{"compound": "double perovskite Ba2NiMoO6", "space_group": "No. 225", "experiment": "volume 13.03 Å³/atom (diffraction)", "method": "AM05", "cell volume per atom [Å³/atom]": 12.9}
{"compound": "Ag7 Au2 Cu6", "space_group": "No. 146", "method": "EAM (force field)", "cell volume per atom [Å³/atom]": 16.7}